Computed values

[r²SCAN] copper magnesium indium sulfide Cu2MgIn2S5 (C222_1): volume = 21.4 Å³/atom
[r²SCAN] La-Ni-Rh compound LaNi3Rh2 (Cmmm), (110) slab (remark: on the LaRh side of (110), next to La and Rh): energy of H2S's fragments side by side in r2SCAN = -2.90 eV
[r²SCAN] pabstite (BaSnSi3O9), (11-20) slab: surface energy = 1.58 J/m2
[HSE] Bi3SbTe6 (R3m): formation energy = -0.22 eV/atom
[r²SCAN] zinc vanadium oxide Zn4V2O9 (P2_1): magnetic moment = 0.00 μB/atom
[r²SCAN] Mo-Ru-Ga compound Mo6RuGa (Pm-3): density = 10.20 g/cm³, energy above competing phases = 77 meV/atom, cohesive energy = 5.38 eV/atom, states at Fermi level = 1.11 per eV per atom
[r²SCAN] potassium bismuth oxide KBiO2 (C2/c), (110) slab: surface energy = 0.30 J/m2
[r²SCAN+rVV10] Ti10Ga3Sb3 (P-62m): density = 6.29 g/cm³, energy above competing phases = 50 meV/atom, cohesive energy = 4.73 eV/atom, states at Fermi level = 0.60 per eV per atom
[evGW0] indium antimonide InSb: calculated band gap = 0.57 eV [experiment: band gap 0.16 eV]
[r²SCAN] Cd5Te4Se (P3m1), (11-20) surface (remark: on (11−20), next to Cd and Se): barrier to splitting gaseous H2 in r2SCAN = 1.321 eV, energy of H2's fragments side by side in r2SCAN = 1.30 eV, transition-state energy for splitting H2 in r2SCAN = 1.32 eV
[r²SCAN] MgAl(HPO4)(PO4)·2H2O (P2_1): bulk modulus = 44 GPa
[r²SCAN] titanium silver carbide Ti4AgC3 (P6_3/mmc) (remark: the magnetic order is undecided): magnetic moment = 0.03 μB/atom
[HSE] C4P2F12 (P-1): calculated band gap = 5.14 eV
[r²SCAN] TaNb5C6 (C2/m), (131) surface (remark: on (131), N next to Ta, H to C and Ta): barrier to splitting adsorbed NH3 in r2SCAN = 1.20 eV, barrier to splitting gaseous NH3 in r2SCAN = 0.29 eV, transition-state energy for splitting NH3 in r2SCAN = 0.287 eV
[r²SCAN+U] brannerite-type MnV2O6 (C2/m) (remark: the magnetic order is undecided): magnetic moment = 0.56 μB/atom
[GGA-PBEsol] Sr3Au4Al4 (I-43m): calculated band gap = 0.00 eV
[r²SCAN] Ruddlesden–Popper Sr3Ti2O7 (I4/mmm): elongation of the equilibrium shape = 1, flatness of the equilibrium shape = 1.33, share of the equilibrium shape on its main form of face = 40 %, mean surface energy of the equilibrium shape = 0.97 J/m², formation energy of a 5 nm particle = -3.288 eV per atom, sphericity of the equilibrium shape = 0.877
[r²SCAN+rVV10] InSbTe2 (R3m), (01-15) surface: surface energy = 0.32 J/m2
[r²SCAN] Ti5O2 (C2/c): shear modulus = 89 GPa, Young's modulus = 228 GPa
[HSE06 with spin-orbit coupling where it matters, at 300 K] strontium zinc molybdenum oxide Sr2ZnMoO6 (P2_1/c), carriers: electrons: density-of-states mass of the electrons in HSE06 = 3.22 mₑ
[r²SCAN] yttrium aluminum vanadium oxide Y7Al24VO48 (P1): bulk modulus = 166 GPa
[r²SCAN] hafnium tantalum nitride HfTa3N6 (Ia-3): density = 11.30 g/cm³, energy above competing phases = 35 meV/atom, cohesive energy = 7.28 eV/atom, states at Fermi level = 0.35 per eV per atom
[HSE] lithium strontium phosphide LiSrP (P6_3/mmc): calculated least direct gap = 2.17 eV, calculated band gap with spin-orbit coupling = 2.05 eV
[r²SCAN+rVV10] Ba-Mg-Ni compound BaMgNi (P2_1/m): magnetic moment = 0.00 μB/atom
[r²SCAN] strontium yttrium iron oxide Sr2YFe3O8 (P4/mmm): formation energy = -2.55 eV/atom
[r²SCAN] lithium aluminum titanium oxide LiAlTiO4 (Imma): formation energy = -3.09 eV/atom
[r²SCAN, against HSE06's band edges] strontium hafnium oxide Sr2HfO4 (P4_2/ncm), Lu atom occupying a Hf lattice site (Lu_Hf): defect's acceptor level, above the valence-band top = 1.49 eV, defect's deepest level, from the nearer band edge = 1.49 eV, peak of the defect's emission = 3.11 eV, defect's classical barrier to capture = 2.97 eV
[r²SCAN+rVV10] manganese iridium oxide MnIrO4 (Cmmm): mean surface energy of the equilibrium shape = 1.81 J/m², share of the equilibrium shape on its main form of face = 39 %, flatness of the equilibrium shape = 1.37, elongation of the equilibrium shape = 1.085, sphericity of the equilibrium shape = 0.91, formation energy of a 5 nm particle = -1.346 eV per atom
[HSEsol] tin tungsten oxide Sn3WO6 (C2/c): formation energy = -1.64 eV/atom
[r²SCAN] Ba-Al-Sn compound Ba5Al5Sn (P-6m2): volume = 32.6 Å³/atom
[HSE] indium aluminum oxide InAlO3 (C2/m): magnetic moment = 0.00 μB/atom
[r²SCAN+rVV10] gallium antimonide GaSb (P4/nmm), (102) slab: surface energy = 0.43 J/m2